First-principles data

cubic lutetium gallium garnet in Ia-3d by HSE06 => calculated direct gap E_g^dir 5.19 eV, calculated energy gap including spin-orbit interaction 5.18 eV, theoretical density 7.81 g cm⁻³, formation energy ΔE_cp relative to the most competing phases -25 meV atom⁻¹; vs experiment: optical gap 5.53 eV (295 K, absorption onset)
trigonal AlSiSe3 in P-31m by HSE06 => calculated direct gap E_g^dir 3.00 eV, calculated energy gap including spin-orbit interaction 2.60 eV
monoclinic CsTl3Se2 in C2/m by HSE06 => calculated direct gap E_g^dir 1.70 eV, calculated energy gap including spin-orbit interaction 1.09 eV
monoclinic PrMoO4Br in C2/m by HSE06 (remark: 4f levels left out) => calculated direct gap E_g^dir 3.44 eV
Gd3CdAlS7 in P63 by HSE06 => calculated direct gap E_g^dir 3.31 eV
aluminum antimonide by HSE06 => calculated direct gap E_g^dir 2.31 eV; vs experiment: smallest direct gap 2.3 eV (zincblende, 295 K, critical point E0, electroreflectance)
Ruddlesden–Popper Sr3Sn2O7 in Cmc21 by HSE06 => calculated direct gap E_g^dir 4.26 eV
orthorhombic Zn2SnGeN4 in Pmn21 by HSE06 => calculated direct gap E_g^dir 1.98 eV, theoretical density 6.36 g cm⁻³
BiSc(BO3)2 in R-3 by r2SCAN => calculated direct gap E_g^dir 4.37 eV
hexagonal Al4GeC4 in P63mc by HSE06 => calculated direct gap E_g^dir 2.44 eV, calculated energy gap including spin-orbit interaction 1.62 eV
rhombohedral SmSI in R-3m by HSE06 (remark: 4f levels left out) => calculated direct gap E_g^dir 3.60 eV, calculated energy gap including spin-orbit interaction 3.17 eV
CaAl2Sb2O7 in R-3c by HSE06 => calculated direct gap E_g^dir 4.72 eV, calculated energy gap including spin-orbit interaction 4.38 eV, theoretical density 4.12 g cm⁻³, formation energy ΔE_cp relative to the most competing phases 26 meV atom⁻¹